Calculated properties

rock-salt SrO (Fm-3m), +2.25% uniaxial strain along [001] by SCAN => volume 17.4 Å³ per atom [experimental value: unstrained SrO (Fm-3m): volume = 14.99 Å³/atom (diffraction)]
SrTiPt2Al (I-4m2) by PBEsol => bulk modulus 110 GPa
RbScGeCl6 (P312), -0.75% biaxial strain parallel to (10-10) by GAM => energy relative to the unstrained cell 0.420 meV/atom, mean in-plane stress, positive in tension -0.136 GPa
FrK4Br5 (Immm) by r²SCAN+D3(BJ) => formation energy -2.11 eV per atom
FrCs3Cl4 (Cmmm) by N12 => volume 43.7 Å³ per atom
SrSb2Sc2O7 (R32) by r2SCAN (remark: doubtful: two programs disagree under PBEsol) => birefringence (extraordinary less ordinary index) -0.115
ZnHgS2 (Pmn21), +0.75% biaxial strain parallel to (001) by PET-OMAD-S (machine-learned potential) => energy relative to the unstrained cell 0.627 meV/atom, mean in-plane stress, positive in tension 0.585 GPa
HfGe3Si2N8 (R3m) by r2SCAN => mean electron effective mass 0.39 electron masses
SrRh2B2 (Fddd) by LAK (remark: doubtful: it includes the strain energy of another functional's geometry) => formation energy -0.58 eV per atom
Zr8CuRuRh2 (I4/mmm) by r²SCAN+SOC => formation energy -0.44 eV per atom
InSb3STe5 (Cm) by PBEsol+D3(BJ) => calculated band gap 0.21 eV
ZrAlSe (P4/nmm) by PET-OMat-S (machine-learned potential) => elastic constant C44 50.02 GPa, Poisson's ratio (Hill average) 0.303